First-principles data

* Hf2TiSSe5 (P3m1), +1.5% biaxial strain in the (0001) plane, other dimensions held: vdW-DF3-opt1 (remark: doubtful: the gap is so narrow that the bands may be crossed or inverted) calculated lowest direct band-gap energy E_dir 0.184 eV
* ScGeNO2 (I212121), on the lattice of ScHfNO2: PBE0 calculated lowest direct band-gap energy E_dir 2.611 eV
* BaIn₂O₄ (P2₁/m): vdW-DF calculated lowest direct band-gap energy E_dir 2.409 eV; vs measured: BaIn2O4 (monoclinic, P21/c): band gap = 2.8 eV (powder, diffuse reflectance)
* Li2HAsS4 (P1), on the lattice of Li2HPS4: HSE06 hybrid DFT calculated lowest direct band-gap energy E_dir 3.250 eV, directionally averaged hole effective mass (harmonic mean) 1.453 m0